Simulation summary

Calculations on ZnCdTe2 (Pmm2) (under biaxial strain of -2% in the (001) plane) with HSE06 yield a lowest optical phonon frequency at Γ (imaginary shown as negative) of 28.44 cm^-1. With HSE06, we obtain for WVSi2C4 (P3m1) (using the HfWSi2C4 cell parameters) (remark: without LO-TO splitting) a highest phonon wavenumber at q = 0 (without LO–TO splitting) of 731 cm^-1. With WC, we obtain for AlAuHf (P63/mmc) a theoretical energy gap of 0.00 eV. With PBEsol, we obtain for Al3RhCu2 (Cmmm) a formation enthalpy of -0.53 eV/atom. With r2SCAN, we obtain for corundum-type vanadium sesquioxide (+2.4% axial strain in the [0001] direction) a N(E) within ~0.2 eV of E_F of 0.487 states/eV per atom, a largest on-site spin moment of 1.661 μ_B, an energy relative to the unstrained structure of 4.024 meV/atom and a σ_uniaxial (tensile > 0) of 5.705 GPa. As measured, unstrained V2O3 (R-3c) has an ordered moment of 1.2 μB (for V). Calculations on Al3InSb4 (I-42m) (under biaxial strain of -1% in the (100) plane) with PET-OMAD-S (machine-learned potential) yield an energy relative to the unstrained structure of 1.361 meV/atom and an average of the two in-plane principal stresses (tension taken as positive) of -0.734 GPa. With r2SCAN, we obtain for Bi3Cd2Ba4As (Cm) (remark: doubtful: the gap is so narrow that the bands may be inverted) a harmonic mean of the directional hole effective masses of 0.198 m_e. Calculations on Ba4SeTe3 (Cmmm) (+1.6% biaxial strain in (001), no Poisson relaxation) with r2SCAN yield an energy relative to the unstrained structure of 4.940 meV/atom and an average of the two in-plane principal stresses (tension taken as positive) of 1.131 GPa. Calculations on Hf3In (Pm-3n) (at 6 GPa) with r2SCAN yield a mean atomic volume of 20.6 Å³/atom. Calculations on TaReS3Te (P3m1) with rev-vdW-DF2 yield a N(E) within ~0.2 eV of E_F of 0.725 states/eV per atom. Calculations on TlCa2IO6 (R3) with BLYP (remark: doubtful: it includes the strain energy of another functional's geometry) yield a formation enthalpy of -1.51 eV/atom. Calculations on Cu2AgI4 (P-42m) with GFN1-xTB (tight binding) yield a B_0 of 21 GPa. With LDA, we obtain for MgCd4S5 (I-4m2) a theoretical energy gap of 1.19 eV. Calculations on InAlZn2Ag2Se6 (P1) with HSE12s yield an alloy formation enthalpy from the Cm parent compounds AgZnInSe3 and AgZnAlSe3 of 1.488 meV/atom. With LDA, we obtain for Cu2CrS4 (P-42m) (+2% biaxial strain in the (001) plane, other dimensions held) an energy relative to the unstrained structure of 6.015 meV/atom and an average of the two in-plane principal stresses (tension taken as positive) of 2.777 GPa. Calculations on NiLaSc2 (P4mm) with vdW-DF-cx yield a mean atomic volume of 22.4 Å³/atom. With rev-vdW-DF2, we obtain for barium zirconate (R-3) a mean atomic volume of 16.4 Å³/atom. Experiment gives BaZrO3 (Pm-3m) a volume of 14.73 Å³/atom (diffraction). Calculations on Mg2BeS3 (Cc) with PBEsol0 yield a theoretical energy gap of 4.99 eV. With HSE06, we obtain for Al5NP3As (R3m) (remark: doubtful: it includes the strain energy of another functional's geometry) a formation enthalpy of -0.62 eV/atom. Calculations on SnCd3S4 (P4/mmm) with PET-OMAD-S (machine-learned potential) (remark: without LO-TO splitting) yield a highest phonon wavenumber at q = 0 (without LO–TO splitting) of 254 cm^-1. Calculations on zinc-blende gallium bismuthide (F-43m) with mBEEF yield a N(E) within ~0.4 eV of E_F of 0.116 states/eV per atom. With r²SCAN+rVV10, we obtain for B4P2BiSb (P-4m2) (remark: doubtful: it includes the strain energy of another functional's geometry) a formation enthalpy of 0.21 eV/atom. Calculations on pyrite-type GeN2 (Pa-3) (+1.5% biaxial strain in the (001) plane, other dimensions held) with r²SCAN-L yield a theoretical lowest direct bandgap of 2.639 eV. Calculations on PtHf2Se3Te3 (Cm) (-2% axial strain in the [010] direction) with rVV10 (remark: without LO-TO splitting) yield a highest phonon wavenumber at q = 0 (without LO–TO splitting) of 206 cm^-1.